Calculated properties

- xenotime-type lutetium arsenate: PBEsol formation energy -2.41 eV atom⁻¹
- CaIn2Pd4Sr3 (P1, No. 1): r2SCAN formation energy -0.72 eV atom⁻¹
- SiYb (Cmcm, No. 63): PBEsol formation energy -0.63 eV atom⁻¹; vs experiment: formation enthalpy -102.2 kJ/mol (298 K, Knudsen effusion mass spectrometry and weight loss)
- MoTaW2 (Ama2, No. 40): MS2 (remark: doubtful: it includes the strain energy of another functional's geometry) formation energy 0.12 eV atom⁻¹
- PdPtTe2 (C2/m, No. 12): PBEsol (remark: doubtful: it includes the strain energy of another functional's geometry) formation energy -0.23 eV atom⁻¹
- C2SiTi (R3m, No. 160): PBE (remark: doubtful: it includes the strain energy of another functional's geometry) formation energy -0.11 eV atom⁻¹
- S11Se (C2, No. 5): PET-OMat-S (machine-learned potential) (remark: doubtful: it includes the strain energy of another functional's geometry) formation energy 0.06 eV atom⁻¹
- NbS2Se6TaW2 (Pm, No. 6): rev-vdW-DF2 (remark: doubtful: it includes the strain energy of another functional's geometry) formation energy -0.78 eV atom⁻¹
- Ni3PdSi4 (Pm, No. 6): PBEsol formation energy -0.58 eV atom⁻¹
- monoclinic indium monoselenide: PBE+D3 (remark: doubtful: it includes the strain energy of another functional's geometry) formation energy -0.53 eV atom⁻¹; vs experiment: InSe (rhombohedral, R3m): formation enthalpy -118 kJ/mol, or -0.6115 eV/atom (298 K)
- lanarkite (O5Pb2S): PBE formation energy -1.39 eV atom⁻¹; vs experiment: formation enthalpy -1182 kJ/mol (lanarkite, 298 K)
- AlAsGa2In2P4 (Cm, No. 8): r2SCAN formation energy -0.47 eV atom⁻¹
- Ba2Na3P3Sr (Amm2, No. 38): PBE+D3 (remark: doubtful: the cell isn't fully relaxed) formation energy -0.85 eV atom⁻¹
- As2In5P2Sb (I-4m2, No. 119): PET-MAD-S 1.6 (machine-learned potential) formation energy -0.33 eV atom⁻¹
- CdPb10Te12Zn (C2/m, No. 12): PBEsol formation energy -0.32 eV atom⁻¹
- Ge4Pd7PtSi4 (Pm, No. 6): PBE (remark: doubtful: it includes the strain energy of another functional's geometry) formation energy -0.46 eV atom⁻¹